Calculated properties

With MACE-MPA-0 (machine-learned potential), we obtain for Ba2Bi2O2Se3 (C2/m) a lowest zone-center optical phonon frequency (negative if imaginary) of 46.72 cm⁻¹.
In the lab, unstrained ZrTiO4 (alloy, Pbcn) shows a highest zone-centre phonon of 799 cm⁻¹ (Raman spectroscopy). Calculations on ZrTiO4 (Pc) (on the lattice of HfZrO4) with DFT (r2SCAN) (remark: without LO-TO splitting) yield a highest-frequency Γ mode without LO–TO splitting of 733 cm⁻¹.
Calculations on Se2V3 (I4/mmm) with r²SCAN+rVV10 yield a density of states within about 0.4 eV of the Fermi energy of 0.751 states/eV per atom and a maximum phonon frequency at Γ (simulation cell) of 369.7 cm⁻¹.
With SCAN+rVV10, we obtain for C6HfNb3Ta2 (P4mm) a density of states within about 0.4 eV of the Fermi energy of 0.324 states/eV per atom.
Calculations on CuS3ScSn (Ama2) with PET-OMat-S (machine-learned potential) yield a modulus of rigidity (Hill average) of 17.84 GPa, a Young's modulus (Voigt–Reuss–Hill average) of 46.91 GPa, a ν (Hill average) of 0.315, a v_L (polycrystal) of 3.850 km/s, a S-wave velocity of the polycrystalline material of 2.003 km/s and a Θ_D (elastic) of 245.3 K.
Calculations on AgLaSb2Zn (P3m1) with PET-MAD-S 1.6 (machine-learned potential) yield an atomic volume of 27.0 Å³ per atom.
Calculations on GaLa3O (Pm-3m) with PET-OMAD-S (machine-learned potential) yield a lowest zone-center optical phonon frequency (negative if imaginary) of 43.66 cm⁻¹.
Calculations on NaCdAsO4 (I-4) with hybrid DFT (HSE06) yield a calculated smallest direct gap of 4.457 eV.